Computed values

According to SCAN, SnGe3 (P63mc) (-3% uniaxial strain along [0001]) has a computed E_gap of 0.00 eV.
According to PBEsol, MoW2TaN4 (P3m1, trigonal) ((0001)-plane biaxial strain: +1.2%) has a computed E_gap of 0.00 eV.
At the LDA level, AlGaIn2O6 (R3, rhombohedral) (+1.5% [11-20] uniaxial strain) shows a computed E_gap of 2.03 eV.
According to PBE+U, TiSi3O8 (C2/m) has a computed E_gap of 2.31 eV.
According to r2SCAN, Ga2TeSe (R3m, rhombohedral) (+2% (0001) biaxial strain, out-of-plane dimension fixed) has a computed E_gap of 0.46 eV. When GaTe0.5Se0.5 (alloy, monoclinic, C2/m) is measured, the band gap is 1.8 eV (nanostructure, photoluminescence).
At the PBE0 level, cubic perovskite CaSnO3 (Pm-3m) shows a computed E_gap of 4.29 eV. Experiment gives CaSnO3 (orthorhombic perovskite) a band gap of 4.4 eV.
According to PBE+D3, chalcopyrite InCuS2 ((001)-plane biaxial strain: -2%) has a computed E_gap of 0.00 eV. In the lab, unstrained InCuS2 (chalcopyrite, I-42d) shows a band gap of 1.55 eV (single crystal, 4.2 K, photoluminescence).
At the PBEsol level, BaPbHf2O6 (P4/mmm) (+2.25% biaxial strain in the (110) plane, other dimensions held) shows a computed E_gap of 3.18 eV.